ordered Zn0.5Hg0.5S0.5Se0.5 in P3m1, at a pressure of 1.5 GPa by PET-OMAD-S (machine-learned potential) → volume 23.2 Å3/atom
ordered K0.8Na0.2Cl in I4/m, at a pressure of 2 GPa by MACE-MPA-0 (machine-learned potential) → volume 28.0 Å3/atom
FePt4Co3 in P-4m2, under biaxial strain of +1.5% in the (001) plane by EAM (force field) → volume 12.9 Å3/atom
cinnabar (mercury sulfide) by PET-OMat-S+D3(BJ) (machine-learned potential) → volume 23.7 Å3/atom; vs lab value: volume = 23.55 Å³/atom (diffraction)